Computed values

formula, symmetry, case, observed, method, remark, result
beta-GaSe, "P63/mmc, #194", -, density 5.03 g/cm³ (hexagonal), optB86b-vdW, -, mass per unit volume 4.94 g/cc; energy above the convex hull of competing phases -68 meV/atom
rhombohedral MgC2S2O6F6(0001), "R-3, #148", -, -, "HSE06, as a correction to r2SCAN+rVV10", -, ionization energy I from DFT-HSE06 9.23 eV; HSE06 electron affinity of the most stable surface 0.30 eV
TiCo4Ga3, Im-3m, -, -, r²SCAN, -, cell volume per atom 12.0 Å3/atom
rhombohedral Ti5Ga2C3, "R-3m, #166", -, -, r²SCAN, -, ΔH_f -0.90 eV atom⁻¹
orthorhombic BaAu2SnSe4, "I222, #23", -, -, HSE06, -, calculated minimum direct band gap 1.74 eV; calculated energy gap including spin-orbit interaction 1.58 eV; mass per unit volume 6.63 g/cc; energy above the convex hull of competing phases 11 meV/atom
monoclinic MgAl6O10, "Cm, #8", -, -, HSE06, -, cell volume per atom 9.3 Å3/atom
orthorhombic Ti2TaC3, "Pnma, #62", -, -, r²SCAN, -, cell volume per atom 10.5 Å3/atom
ScPd2In4, P4/mmm, (001) surface, -, r²SCAN, -, E_surf 1.06 J m-2
Li2Pd, P6/mmm, -, -, r²SCAN, -, calculated energy gap 0.00 eV
orthorhombic Sr2CuF6, "Cmce, #64", -, volume 14.88 Å³/atom (diffraction), r2SCAN+U, -, cell volume per atom 14.9 Å3/atom
orthorhombic Mo2BC, "Cmcm, #63", -, -, r²SCAN, -, equilibrium crystal shape (ECS) elongation 1.09; Wulff shape flatness 1.01; average surface energy γ_avg of the Wulff particle 1.90 J m-2; formation energy E_f of 5 nm NPs -0.103 eV atom⁻¹
tetragonal Mg3Si2, "P4/mbm, #127", interstitial Cl (Cl_i), -, r²SCAN, -, binding energy of an extra chlorine atom to the host lattice 1.07 eV; ΔV on adding one Cl atom 18.9 Å3; net spin moment change of the simulation cell after inserting one chlorine atom 0.00 μB
monoclinic Bi4Sb2S9, "P21/m, #11", -, -, r2SCAN+rVV10, -, total magnetic moment per atom 0.00 Bohr magnetons per atom
Ca3SbN, Pm-3m, "gap: HSE06, wavelength: 589, thickness: 500", -, r²SCAN, -, calculated E_P at the smallest direct gap 1.69 eV
Ra3Ta4O12, Im-3m, -, -, r²SCAN, -, total magnetic moment per atom 0.00 Bohr magnetons per atom
tetragonal Nd2CoRuSi2, "P-4m2, #115", -, -, r²SCAN, -, mass per unit volume 7.11 g/cc; energy above the convex hull of competing phases 4 meV/atom; DOS(E_F) 0.45 per eV per atom
orthorhombic RaSr23Zr4O32, "Cmmm, #65", -, -, r²SCAN, -, total magnetic moment per atom 0.00 Bohr magnetons per atom
L12 TiZn3, "Pm-3m, #221", -, -, r²SCAN, -, shear modulus G 45 GPa; Young's modulus E 119 GPa
YNbSi, P4/nmm, -, -, r²SCAN, -, highest magnetic moment on any atom 0.22 μB; saturation magnetic polarisation J_s 0.13 T; absolute spin polarisation at the Fermi level 31 %; energy advantage of parallel spin alignment over the best alternative arrangement 8 meV per magnetic atom
triclinic Bi12NiIn3O28(301), "P1, #1", -, -, r²SCAN, -, E_surf 0.67 J m-2
tetragonal BeSiP2, "I-42d, #122", -, -, r²SCAN, -, shear modulus G 76 GPa; Young's modulus E 183 GPa
La3Co, Pnma, -, -, r²SCAN, -, highest magnetic moment on any atom 0.08 μB; saturation magnetic polarisation J_s 0.04 T; absolute spin polarisation at the Fermi level 25 %
orthorhombic RbCdCl3(010), "Pnma, #62", -, -, r2SCAN+rVV10, -, E_surf 0.38 J m-2
Cu10Cd3Zn2Sn5S20, C2, (116) surface, -, r²SCAN, may be polar, E_surf 0.51 J m-2
monoclinic TlSbCl4, "P21/c, #14", -, -, HSE06, -, calculated energy gap 4.02 eV
MnIrSi, Pnma, (102) surface, -, r²SCAN, -, E_surf 2.06 J m-2
cubic Ga3AlP4, "P-43m, #215", -, -, r²SCAN, -, cell volume per atom 20.4 Å3/atom
tetragonal Ca4As2Te, "I-42d, #122", -, -, r2SCAN+rVV10, -, cell volume per atom 26.6 Å3/atom
rhodarsenide (Rh2As), -, -, -, PBEsol, -, bulk elastic modulus 217 GPa
FeAl3, P42/mnm, "(111) surface, no spin", -, r2SCAN+rVV10, -, E_surf 2.04 J m-2
CuMnO2, C2/m, -, density 5.3 g/cm³ (crednerite), r2SCAN+U+rVV10, -, mass per unit volume 5.46 g/cc; energy above the convex hull of competing phases -27 meV/atom
cubic Er3Pd8Sb4, "Fm-3m, #225", -, -, r²SCAN, 4f moments left out, total magnetic moment per atom 0.00 Bohr magnetons per atom